First-principles data

| Formula | Symmetry | System | Functional | Remark | Highest Γ-point phonon frequency [cm-1] | experimental value |
|---|---|---|---|---|---|---|
| tetragonal VPt | P4/mmm | -2% biaxial strain in the (001) plane | r²SCAN | without LO-TO splitting | 236 | - |
| orthorhombic Mg₂CdS₂Se | Cmc2₁ | - | PBEsol | without LO-TO splitting | 342 | - |
| tetragonal Ga₃P₂Sb | P4̄m2 | on the lattice of Al3P2Sb | r²SCAN | without LO-TO splitting | 357 | Ga3P2Sb (alloy, F-43m): highest zone-centre phonon 335 cm⁻¹ (film, Raman scattering) |
| rhombohedral InGa₃P₂Sb₂ | R3m | - | vdW-DF2 | without LO-TO splitting | 306 | - |
| Ca2MgN2 | C2/m | - | PBEsol | without LO-TO splitting | 558 | - |
| tetragonal Al₄PAsSb₂ | P4̄m2 | - | PBEsol | without LO-TO splitting | 393 | - |
| tetragonal LaNiRuGe₂ | I4̄m2 | - | HSE06 | without LO-TO splitting | 280 | - |
| monoclinic W₂MoS₅Se | Cm | - | PET-OMAD-S+D3(BJ) (machine-learned potential) | without LO-TO splitting | 438 | - |
| hexagonal CrSi₂ | - | +1.5% uniaxial strain along [11-20] | HSE06 | without LO-TO splitting | 510 | CrSi2 (P6222): highest zone-centre phonon 456 cm⁻¹ (the highest Raman-active mode, at 295 K, by Raman spectroscopy, on a single crystal) |
| WPt2 | Immm | at 12 GPa | EAM (force field) | without LO-TO splitting | 152 | - |
| hexagonal LaNi₃Cu₂ | P6/mmm | +2.4% biaxial strain in the (0001) plane, other dimensions held | r²SCAN | without LO-TO splitting | 273 | - |
| trigonal Pb₃Ga₃Ge₂SbO₁₄ | P321 | - | MACE-MPA-0 (machine-learned potential) | without LO-TO splitting | 751 | - |
| tetragonal CO₂ | P4₂/mnm | at 4 GPa | r2SCAN+D3(BJ) | without LO-TO splitting | 2379 | CO2 (alpha-CO2 (cubic), Pa-3): highest zone-centre phonon 2344 cm⁻¹ (film, 65 K, infrared transmission spectroscopy) |
| cubic Cs₂RbWF₆ | Fm3̄m | - | PET-MAD-S 1.6 (machine-learned potential) | without LO-TO splitting | 522 | - |
| tetragonal Ti₂PdNiZn₂In₂ | P4̄m2 | on the lattice of Zr2PdNiZn2In2 | PBEsol | without LO-TO splitting | 215 | - |
| CsYCdI6 | P312 | - | PET-OMAD-S+D3(BJ) (machine-learned potential) | doubtful: it relaxed to a cell whose proportions differ from the given one's by over 8%; without LO-TO splitting | 176 | - |
| rhombohedral MgSnTe₂ | R3̄m | - | PBEsol | without LO-TO splitting | 246 | - |
| tetragonal Zr₈Co₂FeNi | P422 | - | EAM (force field) | doubtful: it relaxed to a cell whose proportions differ from the given one's by over 8%; without LO-TO splitting | 266 | - |
| orthorhombic Sc₃InBN₅ | Imm2 | - | PBEsol | without LO-TO splitting | 670 | - |
| rhombohedral SrCO₃ | R3m | - | HSE06 | without LO-TO splitting | 1483 | SrCO3 (Pnma): highest zone-centre phonon 1546 cm⁻¹ (298 K, Raman spectroscopy) |
| cubic TiRhCuSn | F4̄3m | - | MACE-MPA-0 (machine-learned potential) | without LO-TO splitting | 190 | - |
| zinc blende MgSe | - | - | PBEsol | without LO-TO splitting | 271 | - |
| tetragonal FePt₂Ni | P4/mmm | -0.75% uniaxial strain along [001] | HSE06 | without LO-TO splitting | 248 | - |
| triclinic Mg₄Cd₂Te₃S₃ | P1 | - | PBEsol | without LO-TO splitting | 344 | - |